How well do first-principles methods describe TiReSi (P-62m)?

Lattice constant c: calculated: PBE 3.243 Å; PBEsol 3.206 Å; r2SCAN 3.229 Å | lab: 3.223 Å
Lattice constant a: calculated: PBEsol 6.758 Å; PBE 6.811 Å; r2SCAN 6.775 Å | lab: 6.787 Å